Crystal & Space group & Case & Theory & Atomic volume [Å³/atom] & observed \\
\hline
rhombohedral PuBiO$_4$ & R$\bar{3}$m & - & HSE & 13.2 & - \\
tetragonal Cu$_3$Ir$_{18}$Ta$_{19}$ & P4/nmm & - & r²SCAN & 15.6 & - \\
Nb2SeO6 & Immm & - & r2SCAN+rVV10 & 16.8 & - \\
monoclinic WTi$_5$ & C2/m & - & DFT-LDA & 15.7 & - \\
monoclinic ZrAu$_2$OSe$_4$ & P2$_1$/m & - & r2SCAN+rVV10 & 20.9 & - \\
orthorhombic Cu$_2$Tl$_2$SiTe$_4$ & Fmm2 & without spin polarization & r2SCAN+rVV10 & 26.9 & - \\
orthorhombic AuAgSrGe & Cmcm & - & r²SCAN & 23.5 & - \\
monoclinic TaAs$_2$ & P2$_1$/c & - & r²SCAN & 20.1 & - \\
orthorhombic Mo$_2$ScN$_3$ & Cmcm & - & r²SCAN & 10.4 & - \\
orthorhombic GaSc$_2$Sr$_2$BaLiAs$_2$O$_5$ & Imma & - & r²SCAN & 16.8 & - \\
trigonal VCu$_3$O$_3$ & P$\bar{3}$ & - & r2SCAN+U & 10.7 & - \\
cubic PbHgSr$_2$ & Fm$\bar{3}$m & - & r2SCAN+rVV10 & 32.5 & - \\
orthorhombic GaZrAg$_2$ & Pmma & - & r²SCAN & 18.3 & - \\
monoclinic Hf$_2$GeO$_6$ & C2/c & - & r²SCAN & 10.6 & - \\
CuMgO2 & Pmma & - & r2SCAN+U & 9.5 & - \\
monoclinic RuCo$_2$BaO$_5$ & Cm & - & r2SCAN+U & 12.9 & - \\
In2O & Cccm & - & r²SCAN & 22.5 & - \\
SrMo8O12 & P4/mnc & - & r²SCAN & 12.5 & - \\
trigonal Ti$_5$Ni$_3$Cl$_{24}$ & P$\bar{3}$1m & - & r2SCAN+U+rVV10 & 23.8 & - \\
monoclinic VDyO$_4$ & P2$_1$/c & - & r²SCAN & 12.3 & VDyO4 (I41/amd): volume = 13.34 Å³/atom (diffraction) \\
monoclinic MoLa$_3$S$_6$ & P2$_1$/c & - & r2SCAN+rVV10 & 22.9 & - \\
orthorhombic GaP$_3$N$_6$ & Fdd2 & - & r2SCAN+rVV10 & 10.8 & - \\
Tl5Si2 & Cmmm & - & r²SCAN & 27.3 & - \\
monoclinic ZrSc$_3$N$_4$ & P2/c & - & r²SCAN & 11.5 & - \\